formula; space group; case; experiment; theory; remark; result
PtNiPb2O6; R3; neutral Pb vacancy (site 1 of 2), 40-atom cell; -; HSE12; not the ground state; "M_tot per cell 6.996 μB; largest local spin magnetic moment μ_spin 1.765 μB"
CoRh4V4(001) surface; I4/mmm, No. 139; 7.3 Å film; -; r²SCAN+rVV10; -; WF 4.57 eV
SrCaSi4; I-4m2; (100) surface, 8.6 Å film; -; DFT-PBEsol; -; near-Fermi-level density of states (DOS, window half-width ≈ 0.2 eV) 0.351 states/eV per atom
In4Au5Ni; P-1, No. 2; gallium dopant on an indium site (next to 4 Au and 2 Ni), 1 in 12; -; DFT-r2SCAN; -; substitutional energy 0.15 eV
AgPt2Mg4(10-11) surface; R-3m, No. 166; 11.5 Å film; -; LDA+SOC; -; surface energy 1.42 J m-2
VBaF6(11-20) surface; R-3, No. 148; 7.4 Å film; -; WC; -; electron affinity (EA) 5.41 eV
VMgI4; R-3m, No. 166; lithium dopant on a magnesium site, 1 in 4; -; DFT (LDA); -; "M_tot per cell 11.08 μB; largest local spin magnetic moment μ_spin 2.690 μB"
LaCo2Ga5; Immm; (100) surface, 4.0 Å film; -; DFT-r2SCAN; -; near-Fermi-level density of states (DOS, window half-width ≈ 0.2 eV) 0.626 states/eV per atom
delta-WN; P-6m2; -; volume = 10.23 Å³/atom (diffraction); SevenNet-l3i5 (machine-learned potential); -; cell volume per atom 10.4 Å3/atom
Ta2Te8ICl; P1; -; -; PET-OMAD-S+D3(BJ) (machine-learned potential); -; "G_VRH 15.77 GPa; VRH-averaged elastic modulus E 41.36 GPa; highest zone-center phonon frequency of the computed cell 213.6 cm-1; energy of mixing ΔE_mix (reference states: TaTe4I and TaTe4Cl, both in space group P-1) 5.016 meV per atom; isotropic Poisson ratio (VRH) 0.311"
Sc4AsTe3; I4/mmm, No. 139; -; -; PET-MAD-S 1.6 (machine-learned potential); -; E_form -1.38 eV atom⁻¹
Ga4P3As; R3m; neutral P-on-As antisite (site 1 of 2), 48-atom cell, from the pure elements; -; DFT (LDA); doubtful: it includes the strain energy of another functional's geometry; formation enthalpy -0.17 eV
GaRuSc; P-62m, No. 189; neutral gallium-site vacancy (next to 3 Ru and 6 Sc), 27-atom cell; -; r²SCAN+SOC; -; near-Fermi-level density of states (DOS, window half-width ≈ 0.4 eV) 0.506 states/eV per atom
Ru2B3; P63/mmc, No. 194; chlorine dopant on a boron site (6-fold site), 1 in 24; -; PBEsol+DMFT; -; "largest paramagnetic-state d-shell local moment at long times 0.129 μB; instantaneous d-shell moment (maximum over sites) 1.525 μB"
VZrAt6; P-31m, No. 162; neutral antisite zirconium on the astatine sublattice, 24-atom cell; -; MGGAC; doubtful: the run may have ended in a false, metastable or unconverged electronic or spin state; M_tot per cell 9.995 μB
chalcopyrite CdGeAs2; I-42d; Ru substituting for Cd, 1 in 10; -; PBEsol+DMFT; -; "largest paramagnetic-state d-shell local moment at long times 0.313 μB; instantaneous d-shell moment (maximum over sites) 1.425 μB"